DFT results

* ordered W0.25Mo0.75Se2 (space group P-6m2, No. 187): HSE06+D3(BJ) formation energy -0.7 eV/atom
* tritin tetraoxide (Sn3O4) (space group P2_1/c, No. 14): M06-HF computed band gap 8.4 eV [measured: Sn3O4 (P21/c): band gap 2.46 eV (powder, nanostructure, UV-vis diffuse reflectance)]
* B2Nb4SnTe (space group P-6m2, No. 187), ε_[11-20] = +2.4%, uniaxial: rev-vdW-DF2 density of states within about 0.2 eV of the Fermi level 0.402 states/eV per atom, energy relative to the unstrained cell 4.858 meV/atom, uniaxial stress, positive in tension 4.136 GPa
* As3Ga4In3P4 (space group R3m, No. 160): hybrid DFT (HSE06) computed smallest direct gap 0.913 eV